Simulation summary

GGA-PBEsol predicts that IrRu8 (I4/mmm) (remark: without LO-TO splitting) has a highest-frequency Γ mode without LO–TO splitting of 242 cm⁻¹.

PET-OMat-S (machine-learned potential) gives CdScAlS₂Te₂ (C2, No. 5) (remark: without LO-TO splitting) a highest-frequency Γ mode without LO–TO splitting of 402 cm⁻¹.

MACE-MPA-0+D3(BJ) (machine-learned potential) gives C₃H₂₀N₄S₁₀ (Fmm2, No. 42) (at p = 1.5 GPa) (remark: without LO-TO splitting) a highest-frequency Γ mode without LO–TO splitting of 3099 cm⁻¹.

GGA-PBEsol predicts that Mn2GaS4 (Fd-3m) (remark: not the ground state; without LO-TO splitting) has a highest-frequency Γ mode without LO–TO splitting of 350 cm⁻¹.

GGA-PBEsol predicts that Sr₂PdAl (R3m, No. 160) (remark: without LO-TO splitting) has a highest-frequency Γ mode without LO–TO splitting of 284 cm⁻¹.

LDA gives COS (R3m, No. 160) (at p = 0.5 GPa) (remark: without LO-TO splitting) a highest-frequency Γ mode without LO–TO splitting of 2032 cm⁻¹. Measurements on COS (R3m) find a highest zone-centre phonon of 2004 cm⁻¹ (film, 65 K, infrared transmission at normal incidence).

PET-MAD-S 1.6 (machine-learned potential) gives GaIn₂N₃ (Amm2, No. 38) (remark: without LO-TO splitting) a highest-frequency Γ mode without LO–TO splitting of 695 cm⁻¹.

rVV10 predicts that HfCr₄Al₃ (P4/mmm, No. 123) (remark: without LO-TO splitting) has a highest-frequency Γ mode without LO–TO splitting of 316 cm⁻¹.

GGA-PBEsol predicts that delafossite CuInO₂ (remark: without LO-TO splitting) has a highest-frequency Γ mode without LO–TO splitting of 655 cm⁻¹. As measured, CuInO2 (R-3m) has a highest zone-centre phonon of 678 cm⁻¹ (3-layer polytype, powder, Raman).

r²SCAN predicts that Ag₂Se₃ (Fdd2, No. 43) (remark: without LO-TO splitting) has a highest-frequency Γ mode without LO–TO splitting of 237 cm⁻¹.

GGA-PBEsol predicts that SrLi₄Ge₃ (P4/mmm, No. 123) (remark: without LO-TO splitting) has a highest-frequency Γ mode without LO–TO splitting of 370 cm⁻¹.

PET-OMat-S (machine-learned potential) predicts that FeCoMn (Pnma, No. 62) (remark: without LO-TO splitting) has a highest-frequency Γ mode without LO–TO splitting of 304 cm⁻¹.

PET-OMAD-S (machine-learned potential) gives MgZn₂S₂Se (I4mm, No. 107) (remark: without LO-TO splitting) a highest-frequency Γ mode without LO–TO splitting of 303 cm⁻¹.

PET-OMat-S+D3(BJ) (machine-learned potential) gives LiNbIrAl (F4̄3m, No. 216) (remark: without LO-TO splitting) a highest-frequency Γ mode without LO–TO splitting of 458 cm⁻¹.

PET-OMat-S (machine-learned potential) predicts that RbIBr₂ (R3̄m, No. 166) (remark: without LO-TO splitting) has a highest-frequency Γ mode without LO–TO splitting of 154 cm⁻¹.

GGA-PBEsol gives NbMnAs (P-62m) (remark: not the ground state; doubtful: the cell's symmetry or starting geometry may have kept it from a lower structure; without LO-TO splitting) a highest-frequency Γ mode without LO–TO splitting of 299 cm⁻¹.

GGA-PBEsol gives Al₃SbO₇ (R3m, No. 160) (remark: without LO-TO splitting) a highest-frequency Γ mode without LO–TO splitting of 918 cm⁻¹.

Stillinger-Weber (force field) predicts that Cd3Hg2ZnSe6 (P3m1) (remark: without LO-TO splitting) has a highest-frequency Γ mode without LO–TO splitting of 309 cm⁻¹.

rVV10 gives Pb4H6Cl10Si4 (P-1) (at 3 GPa) (remark: without LO-TO splitting) a highest-frequency Γ mode without LO–TO splitting of 1746 cm⁻¹.

r²SCAN predicts that In₆BSb₇ (R3, No. 146) (remark: without LO-TO splitting) has a highest-frequency Γ mode without LO–TO splitting of 480 cm⁻¹.

SevenNet-0 (machine-learned potential) predicts that Ti₂Ru₃IrCo₂ (Pmm2, No. 25) (remark: doubtful: it relaxed to a cell whose proportions differ from the given one's by over 8%; without LO-TO splitting) has a highest-frequency Γ mode without LO–TO splitting of 244 cm⁻¹.

MACE-MPA-0 (machine-learned potential) predicts that BaCa₃Pd₆Cu₂ (R3m, No. 160) (remark: without LO-TO splitting) has a highest-frequency Γ mode without LO–TO splitting of 211 cm⁻¹.

HSE06 gives BaCaP (P4/nmm, No. 129) (remark: without LO-TO splitting) a highest-frequency Γ mode without LO–TO splitting of 242 cm⁻¹.

GGA-PBEsol predicts that Pb₄S₂SeTe (P3m1, No. 156) (remark: without LO-TO splitting) has a highest-frequency Γ mode without LO–TO splitting of 195 cm⁻¹.

GGA-PBEsol predicts that SnGeTe₄ (P4̄2c, No. 112) (remark: without LO-TO splitting) has a highest-frequency Γ mode without LO–TO splitting of 242 cm⁻¹.

HSE06 predicts that BaZnCd₆ (P4/mmm, No. 123) (remark: without LO-TO splitting) has a highest-frequency Γ mode without LO–TO splitting of 151 cm⁻¹.

r²SCAN predicts that WAg (Pm3̄m, No. 221) (at p = 6 GPa) (remark: without LO-TO splitting) has a highest-frequency Γ mode without LO–TO splitting of 169 cm⁻¹.

PET-OMat-S (machine-learned potential) predicts that Ru3Ir2PdNi6 (Pmm2) (remark: without LO-TO splitting) has a highest-frequency Γ mode without LO–TO splitting of 242 cm⁻¹.

HSE06+D3 predicts that In2TeSe (P63mc) (remark: without LO-TO splitting) has a highest-frequency Γ mode without LO–TO splitting of 216 cm⁻¹.

GGA-PBEsol predicts that YTa₇O₁₉ (P6̄c2, No. 188) (remark: without LO-TO splitting) has a highest-frequency Γ mode without LO–TO splitting of 974 cm⁻¹.

MACE-MPA-0 (machine-learned potential) predicts that Mg5Zr3 (I4/mmm) (remark: without LO-TO splitting) has a highest-frequency Γ mode without LO–TO splitting of 240 cm⁻¹.

r²SCAN gives NbPt2Ni (I4/mmm) (remark: without LO-TO splitting) a highest-frequency Γ mode without LO–TO splitting of 204 cm⁻¹.